AgIn (space group P-3m1), +2% biaxial strain in the (0001) plane
functional: PBE
volume per atom: 22.4 Å3/atom

InGa4Sb5 (space group R3m), -1% [0001] uniaxial strain
functional: PET-OMat-S (machine-learned potential)
strain energy: 0.772 meV/atom
uniaxial tensile stress (negative in compression): -0.784 GPa

Sc4InN5 (space group R-3m), +3% (0001) biaxial strain, out-of-plane dimension fixed
functional: PBEsol
average of the two in-plane principal stresses (tension taken as positive): 13.76 GPa

Ca2Nb3Co8Ni6 (space group R-3m)
functional: PBE
largest on-site spin moment: 1.260 Bohr magnetons

Sn4Se5S3 (space group Cm), -1% biaxial strain parallel to (010)
functional: r²SCAN
lattice constant a: 13.00 Å
b lattice parameter: 7.571 Å
unit cell dimension c: 7.616 Å
mass density: 5.242 g cm⁻³
mean NN distance: 2.633 Å
shortest S nearest-neighbour distance: 2.582 Å

Pb2TiSnO6 (space group P4/mmm)
functional: r²SCAN
remark: doubtful: it includes the strain energy of another functional's geometry
E_f: -2.11 eV atom⁻¹

rutile vanadium(IV) oxide (space group P42/mnm)
functional: SevenNet-0 (machine-learned potential)
elastic stiffness coefficient c11: 156.0 GPa
elastic stiffness coefficient c12: 90.90 GPa
elastic stiffness coefficient c13: 175.9 GPa
elastic stiffness coefficient c33: 303.0 GPa
elastic stiffness coefficient c44: -1.99 GPa

Ta2WCo9 (space group R3m), +1.5% uniaxial strain along [0001]
functional: PBEsol
lattice constant a: 5.052 Å
unit cell dimension c: 18.70 Å
mass density: 12.97 g cm⁻³
mean NN distance: 2.455 Å
shortest Ta nearest-neighbour distance: 2.526 Å
distance from Ta to its farthest first-shell neighbor: 2.606 Å

SiH (space group P-3m1), -3% (0001) biaxial strain, out-of-plane dimension fixed
functional: r²SCAN+D3(BJ)
remark: doubtful
harmonic average of the effective mass of holes over crystal directions: 0.291 mₑ

gamma-TaNO, -0.8% biaxial strain parallel to (001)
functional: r²SCAN
strain energy: 2.912 meV/atom
average of the two in-plane principal stresses (tension taken as positive): -4.046 GPa

Cd3PbS2Se2 (space group Pm), keeping the Cd3HgS2Se2 lattice
functional: PBE
mean NN distance: 2.569 Å
average Pb-site bond length (4 nearest neighbors): 2.813 Å

Sr2ZrSnO6 (space group Pmna)
functional: vdW-DF2
volume per atom: 14.9 Å3/atom

zinc-blende CdTe (space group F-43m), +1.2% biaxial strain in the (001) plane
functional: bond-order (force field)
softest optical mode frequency at q = 0 (negative if unstable): 181.5 1/cm

AlSc2GaN4 (space group C2/m)
functional: PET-OMAD-S (machine-learned potential)
remark: without LO-TO splitting
maximum zone-center phonon frequency (no LO-TO splitting): 655 1/cm

LaTi2BiO6 (space group R32), -0.8% biaxial strain parallel to (0001)
functional: SevenNet-l3i5 (machine-learned potential)
volume per atom: 12.3 Å3/atom

HfNb (space group Cmmm)
functional: PET-OMat-S (machine-learned potential)
energy per atom referenced to the CuPt-type structure: -86.78 meV/atom

Mg4ZrSnO8 (space group P2/m), +4.5% biaxial strain in the (001) plane
functional: PBEsol
m_e*: 0.37 mₑ

Al4PAs3 (space group Amm2), +0.75% biaxial strain parallel to (001)
functional: PBE
volume per atom: 23.1 Å3/atom

cadmium diarsenide (space group I4122), +2% biaxial strain parallel to (001)
functional: CHGNet 0.3.0 (machine-learned potential)
volume per atom: 26.6 Å3/atom

ZrSiC2 (space group R3m)
functional: PBEsol
lattice constant a: 3.285 Å
unit cell dimension c: 16.88 Å
mass density: 4.528 g cm⁻³
mean NN distance: 1.970 Å

4H-carborundum, -1.6% [0001] uniaxial strain
functional: PBEsol
volume per atom: 10.2 Å3/atom
measured: unstrained SiC (R3m): volume = 10.34 Å³/atom (diffraction)

Mg2SnSiO6 (space group R3)
functional: HSE06
calculated E_gap: 5.11 eV

GeSSe (space group P3m1)
functional: rev-vdW-DF2
B_0: 37 GPa

PbSrTa2O6 (space group P4/mmm)
functional: PBEsol
volume per atom: 13.1 Å3/atom

YLuO3 (space group P3m1), +1.6% [0001] uniaxial strain
functional: PBEsol
static ε_r: 19.7

Pb7S4Se3 (space group R-3m), -2% [11-20] uniaxial strain
functional: PBEsol
strain energy: 2.080 meV/atom
uniaxial tensile stress (negative in compression): -1.224 GPa

Th2Ag (space group I4/mcm)
functional: PET-OMat-S (machine-learned potential)
VRH shear modulus G: 17.82 GPa
Hill-averaged Young's modulus: 49.32 GPa
elastic stiffness coefficient c11: 93.11 GPa
elastic stiffness coefficient c12: 74.25 GPa
elastic stiffness coefficient c13: 49.26 GPa
elastic stiffness coefficient c33: 106.6 GPa

VHfS2Se2, sheet, +1.5% biaxial strain in its plane
functional: PBE
mean NN distance: 2.493 Å
thickness d from the bottommost to the topmost atom: 3.272 Å
shortest V nearest-neighbour distance: 2.423 Å

Sr2HfZrO6 (space group P4/mcc), +1.5% biaxial strain parallel to (001)
functional: HSE06@PBE
calculated E_gap: 5.56 eV

ZnGe2SnO5 (space group P3m1)
functional: r²SCAN+rVV10
VRH shear modulus G: 16.98 GPa
Hill-averaged Young's modulus: 46.26 GPa
elastic stiffness coefficient c11: 192.1 GPa
elastic stiffness coefficient c12: 125.8 GPa
elastic stiffness coefficient c13: 18.42 GPa
elastic stiffness coefficient c33: 30.78 GPa

HfSi3C4 (space group P3m1)
functional: PET-OMat-S (machine-learned potential)
softest optical mode frequency at q = 0 (negative if unstable): 74.56 1/cm

GeCrTe3, sheet
functional: PBEsol
VBM depth below vacuum: 4.87 eV